Computed values

formula & symmetry & case & measured & functional & remark & result \\
\hline
Heusler Co$_{2}$FeSi & - & - & ordered moment 2.6 μB (L2_1 full Heusler, for Fe, 300 K, XMCD at L2) & PBE & - & ⟨v$_{F}$⟩ 2.856 10⁵ m/s; largest local magnetic moment (spin contribution) 2.766 μB \\
LiB2C4 & Amm2 & (010) surface, 3.9 Å film & - & PBEsol & - & workfunction 5.24 eV \\
K$_{4}$I$_{3}$Cl & Im-3m, #229 & - & - & PET-OMat-S (machine-learned potential) & - & formation energy per atom -1.62 eV per atom \\
Sc$_{3}$AlN$_{4}$ & C2/m, #12 & (010) slab, 7.7 Å film & - & PBEsol & - & surface energy γ 2.86 J m-2 \\
InAl$_{4}$P$_{5}$ & R3m, #160 & (11-20) slab, 7.8 Å film & - & PBE & doubtful: it includes the strain energy of another functional's geometry & surface energy γ 0.78 J m-2 \\
Tl$_{3}$ClBr$_{2}$ & P-6m2, #187 & lead replacing thallium (Pb$_\text{Tl}$) (next to 6 Br), under -2.4% of biaxial strain in the (0001) plane (on the ordered crystal's own axes), 1 in 12 & - & B3LYP & doubtful: a missing or small moment may come from starting with too little spin, or none & total spin moment per cell 0.000 μB; largest local magnetic moment (spin contribution) 0.000 μB \\
Bi$_{2}$Te$_{3}$ & R-3m, #166 & - & volume 33.87 Å³/atom (diffraction) & LDA & - & cell volume per atom 33.2 Å3/atom \\
hcp Y & - & (10-10) slab, 9.3 Å film & - & r²SCAN+rVV10 & - & surface energy γ 1.16 J m-2 \\
Cd$_{2}$Sn$_{3}$O$_{8}$ & C2/m, #12 & neutral cadmium-on-tin antisite defect (Cd$_\text{Sn}$) (site 2 of 2), 26-atom cell, from the pure elements & - & MS2 & doubtful: it includes the strain energy of another functional's geometry & formation energy E$_{f}$ 5.13 eV \\
CaBi$_{2}$ & Cmcm, #63 & (001) slab, 4.5 Å film & - & PBEsol & - & surface energy γ 0.57 J m-2 \\
α-quartz GeO$_{2}$ & - & - & a = 4.987, c = 5.652 Å (α-quartz type, 299 K) & PBEsol & - & cell length a 4.990 Å; unit-cell parameter c 5.692 Å \\
CuAl$_{3}$ & P-3m1, #164 & - & - & PBEsol & - & average DOS within approximately ±0.2 eV of the Fermi level 0.329 states/eV per atom \\
polar orthorhombic HfO$_{2}$ & Pca2$_{1}$, #29 & (100) slab, 5.2 Å film & - & PBEsol & doubtful: a label or description may not fit the structure that was computed & ionization potential 7.44 eV \\
Sn$_{3}$GeO$_{8}$ & Immm, #71 & neutral oxygen-site vacancy (V$_\text{O}$) (site 1 of 3), 24-atom cell & - & HSE06@PBE & - & computed widest band gap in the vicinity of the Fermi level 1.714 eV; computed gap between the highest occupied and lowest unoccupied levels 1.714 eV \\
MgCuAl2 & Cmcm & Si substituting for Al, 1 in 16 & - & PBEsol & - & ΔE$_{sub}$ 0.16 eV \\
AuAl & - & (001)-cut slab, about 12 Å thick, with Cd for the outermost Al & - & PBEsol & - & computed E$_{gap}$ 0.00 eV \\
MgZnSe$_{2}$ & P3m1, #156 & (11-20) slab, 6.1 Å film & - & HSE06 & - & conduction band minimum below the vacuum level 3.06 eV \\
InGaNAs & P3m1, #156 & (11-20) slab, 7.1 Å film & - & LDA & - & surface energy γ 0.03 J m-2 \\
ScAgO$_{2}$ & P6$_{3}$/mmc, #194 & neutral oxygen-site vacancy (V$_\text{O}$), 32-atom cell, from the pure elements & - & MACE-MPA-0 (machine-learned potential) & - & formation energy E$_{f}$ 4.99 eV \\
CuPt-ordered Ga$_{2}$PAs & R3m, #160 & (11-20) slab, 5.9 Å film & - & PW91 & - & conduction band minimum below the vacuum level 4.85 eV \\
2H-SiC & - & (10-10) slab, 8.0 Å film, hydrogen-capped & bulk SiC (2H, P63mc): band gap 3.33 eV (indirect) & HSE06@PBE & - & computed E$_{gap}$ 3.97 eV \\
Ga$_{3}$Al$_{3}$As$_{5}$P & Cm, #8 & - & - & GFN1-xTB (tight binding) & - & polycrystalline longitudinal sound velocity 4.928 km s⁻¹; S-wave velocity of the polycrystalline material 2.670 km s⁻¹; elastic-constant Debye temperature T$_{D}$ 313.9 K \\
CsCl-type TiZn & - & (110) slab, 6.6 Å film & - & PBEsol & - & average nearest-neighbour interatomic distance 2.659 Å; separation of the film's two opposite outermost atomic planes 4.491 Å; minimum atomic pair distance r$_{min}$ 2.633 Å \\
WMoO$_{4}$ & Cmmm, #65 & (010) slab, 14.0 Å film & - & PBEsol & - & surface energy γ 1.46 J m-2 \\